Calculated properties

Within r2SCAN, triclinic Rb2ScInI4Br2 (space group No. 2) is found to have an average volume per atom of 42.2 Å3/atom.
Within r2SCAN, monoclinic Cs6Au2IBr3 (space group No. 5) is found to have an average volume per atom of 50.4 Å3/atom.
K2NiF4-type Sr2TiO4 was studied in HSE06, where its average volume per atom equals 13.6 Å3/atom. In experiments on it, the volume is 13.58 Å³/atom (diffraction).
Within BLYP, hexagonal CdZrAg (space group No. 194) is found to have an average volume per atom of 21.1 Å3/atom.
Ni3Cu2Pt (space group C2/m) was studied in PBEsol, where its average volume per atom equals 11.6 Å3/atom.
orthorhombic WAlS4 (space group No. 65) was studied in LDA, where its average volume per atom equals 18.1 Å3/atom.
trigonal SrMg2As2 (space group No. 164) was studied in SOGGA, where its average volume per atom equals 24.4 Å3/atom.
Within MACE-MPA-0 (machine-learned potential), tetragonal LaZnAl3 (space group No. 119) is found to have an average volume per atom of 20.6 Å3/atom.